Computed values

Compound; Space group; System; Method; Remark; Result; experiment
N₄Nb₃Ta; Imm2, no. 44; (001)-plane biaxial strain: +2.4%; DFT (PBEsol); -; "longest distance from Nb to its first shell of neighbours 2.237 Å; strain normal to the (001) plane -1.497 %"; -
Ag₄In₂SbSn; Pmm2, no. 25; at p = 6 GPa; PBE+D3; -; volume 20.3 Å³ per atom; -
S₃SeZn₄; Pm, no. 6; -; DFT (PBEsol); -; volume 20.0 Å³ per atom; -
Cs3YbF6; Fm-3m; -; DFT (PBE); doubtful; calculated band gap 0.00 eV; -
AlInN2; R-3m; -; DFT (PBE); -; formation energy -0.31 eV per atom; -
IrNi₃Si₄; Pm, no. 6; (100)-plane biaxial strain: -2%; GFN1-xTB (tight binding); doubtful: it relaxed to a cell whose proportions differ from the given one's by over 8%; "energy relative to the unstrained cell 4.657 meV/atom; mean in-plane stress, positive in tension -2.925 GPa"; -
NbO₄Ti; Cmmm, no. 65; +2.25% shear, axes [001] and [010]; DFT (PBEsol); -; "mean distance to the nearest neighbour 1.983 Å; shortest distance from Ti to its first shell of neighbours 1.970 Å; longest distance from Ti to its first shell of neighbours 1.989 Å"; -
AlCuV₂; P3m1, no. 156; -; DFT (PBE); -; volume 13.6 Å³ per atom; -
IrPtW₂; Pmm2, no. 25; -; DFT (PBEsol); -; formation energy -0.31 eV per atom; -
CrMnO₆Ti₂; R3, no. 146; -; PET-OMat-S (machine-learned potential); not the ground state; lowest optical phonon at the zone centre (negative if imaginary) -229.1 cm⁻¹; -
AlO₄ScZn; R3m, no. 160; (0001)-plane biaxial strain: -2.4%; rigid-ion Morse (force field); -; volume 10.4 Å³ per atom; -
GeHfO₈SiZr; I4̄, no. 82; -1.6% strain applied along the [001] axis; PET-MAD-S 1.6 (machine-learned potential); -; volume 10.0 Å³ per atom; -
PrPt4In; F-43m; +1% biaxial strain in the (001) plane; MACE-MPA-0 (machine-learned potential); -; "energy relative to the unstrained cell 1.922 meV/atom; mean in-plane stress, positive in tension 1.562 GPa"; -
PbGeSTe; Pmmn; -; PW91; doubtful: it includes the strain energy of another functional's geometry; formation energy -0.29 eV per atom; -
O₆SnTi₂; C2, no. 5; lattice parameters set to SnGe₂O₆ values; DFT (PBEsol); -; "mean distance to the nearest neighbour 1.815 Å; mean distance from the Ti site to its 4 nearest neighbours 1.807 Å"; -
beta-GaS; -; (0001)-plane biaxial strain: -1.5%; r²SCAN+rVV10; -; calculated smallest direct gap 2.518 eV; unstrained GaS (P63/mmc): smallest direct gap 2.92 eV (modulated reflectance at room temperature)